Mg3Hg2SeTe4 in R3m (-2% biaxial strain in the (0001) plane) was studied in PBEsol, where its volume per atom equals 31.7 A^3/atom. orthorhombic W3ZrS6Te2 in #44 was studied in HSE06+D3(BJ), where its volume per atom equals 19.3 A^3/atom. Within r2SCAN, HfRu2Cu in P4/mmm (at 12 GPa) is found to have a volume per atom of 13.9 A^3/atom. tetragonal Ta2NbMo3 in #139 (I4/mmm order with 67% unlike pairs) was studied in PBEsol, where its volume per atom equals 16.3 A^3/atom. Within rVV10, W2MoS5Te in P3m1 is found to have a volume per atom of 19.7 A^3/atom. Within MACE-MPA-0 (machine-learned potential), NiAs-type BeSe is found to have a volume per atom of 14.7 A^3/atom. Within PET-OMat-S (machine-learned potential), monoclinic Mn4P3 in #12 is found to have a volume per atom of 12.0 A^3/atom. Within rev-vdW-DF2, monoclinic SnZrSe2Te2 in #8 (-3.6% biaxial strain in the (100) plane) is found to have a volume per atom of 28.0 A^3/atom. trigonal Bi2Se3 in #159 (+1% biaxial strain in the (10-10) plane) was studied in r2SCAN, where its volume per atom equals 31.2 A^3/atom. When unstrained Bi2Se3 (R-3m) is measured, the volume is 28.38 Å³/atom (diffraction). Within PBEsol, hexagonal Mg3La3Pt2Pd in #189 is found to have a volume per atom of 22.8 A^3/atom. Within LDA, stannite Cu2CdSiTe4 (-3% biaxial strain in the (100) plane) is found to have a volume per atom of 26.4 A^3/atom. cubic ScMnPd4 in #216 was studied in rMS-RPBEl, where its volume per atom equals 16.7 A^3/atom. monoclinic TiTa2VS8 in #10 was studied in r²SCAN+D3(BJ), where its volume per atom equals 19.1 A^3/atom. Within vdW-DF-cx, triclinic C6H12O6Re2S2 in #2 (at 2 GPa) is found to have a volume per atom of 10.0 A^3/atom. As measured, C6H12O6Re2S2 (P-1) at ambient pressure has a volume of 11.32 Å³/atom (173 K, diffraction). Within r2SCAN, monoclinic Y3GaSe2 in #15 is found to have a volume per atom of 24.7 A^3/atom. cubic Cr3Co in #223 (-1.6% uniaxial strain along [001]) was studied in LDA (remark: doubtful), where its volume per atom equals 10.5 A^3/atom. Pd7Ni2Sn2Sb in P-3m1 (at 12 GPa) was studied in r2SCAN, where its volume per atom equals 14.6 A^3/atom. Within r2SCAN, tetragonal Fe6Co2MnNi in #99 (P4mm order with 0% unlike pairs) is found to have a volume per atom of 11.8 A^3/atom. La3Mg4Lu in P4/mmm (+1.5% biaxial strain in the (001) plane) was studied in r²SCAN+D4, where its volume per atom equals 29.9 A^3/atom. orthorhombic Nb2O5 in #51 (+2% biaxial strain in the (001) plane) was studied in MACE-MPA-0 (machine-learned potential), where its volume per atom equals 13.5 A^3/atom. In experiments on unstrained Nb2O5 (C2/c), the volume is 11.91 Å³/atom (diffraction). Within HSE06, cubic SrCaOsH6 in #216 is found to have a volume per atom of 11.4 A^3/atom. Within HSE03, orthorhombic Hf3Zr2MnGaSb2 in #38 (spins alternating (001) planes) is found to have a volume per atom of 21.5 A^3/atom. Within PET-OMAD-S (machine-learned potential), monoclinic In8AlGaAs10 in #8 (+2% uniaxial strain along [010]) is found to have a volume per atom of 27.3 A^3/atom. hexagonal SrNiO3 (at 9 GPa) was studied in PET-OMat-S (machine-learned potential), where its volume per atom equals 11.3 A^3/atom. Within mBEEF, LuZn2 in P6/mmm is found to have a volume per atom of 18.8 A^3/atom. Within r2SCAN, orthorhombic Ti3Ga4 in #71 (+2% uniaxial strain along [100]) is found to have a volume per atom of 15.9 A^3/atom. Within LDA, rhombohedral Zr2BiAs in #166 is found to have a volume per atom of 22.0 A^3/atom. Within LDA, CaPd4O8 in R-3m (+3% biaxial strain in the (0001) plane) is found to have a volume per atom of 13.6 A^3/atom. rhombohedral CAl4Cl6O in #160 (at 2 GPa) was studied in rVV10, where its volume per atom equals 23.6 A^3/atom. Within r2SCAN, trigonal Na2Ta2Se3S in #156 (-1% biaxial strain in the (0001) plane) is found to have a volume per atom of 19.2 A^3/atom. rhombohedral Pb3Sn2SSe4 in #160 was studied in GAM (remark: doubtful: the cells may differ in a second way, such as a distortion that only some of them made, so their differences needn't come from the stated change), where its volume per atom equals 32.5 A^3/atom. MoNi2Cu in P4/mmm was studied in r2SCAN, where its volume per atom equals 12.0 A^3/atom.